| Compound | Space group | Case | Functional | Computed bandgap energy [eV] | experiment |
|---|---|---|---|---|---|
| Hg2SSe | Cm | +2.4% biaxial strain in the (010) plane, other dimensions held | DFT (r2SCAN) | 0.00 | - |
| InGa2AlO6 | R3 | +1% biaxial strain in the (0001) plane | PBE+D3 | 2.23 | - |
| NaSnP | P6$_3$mc, No. 186 | +3% biaxial strain in (10-10), no Poisson relaxation | AM05 | 0.52 | unstrained NaSnP (P63mc): band gap = 0.95 eV (powder, diffuse reflectance) |
| NbTiSe$_3$Te | P3m1, No. 156 | (0001) in-plane biaxial strain of -1.5% | DFT (LDA) | 0.00 | - |
| CsKSiF$_6$ | F-43m, No. 216 | -0.75% uniaxial deformation along [110] | DFT (PBEsol) | 7.16 | - |
| LiAg$_2$ | Fd-3m, No. 227 | - | WC | 0.00 | - |
| NaO | P4$_2$/mmc, No. 131 | - | AM05 | 0.00 | - |
| Li$_4$Mg | C2/m, No. 12 | +3% biaxial strain in (001), no Poisson relaxation | DFT (PBEsol) | 0.00 | - |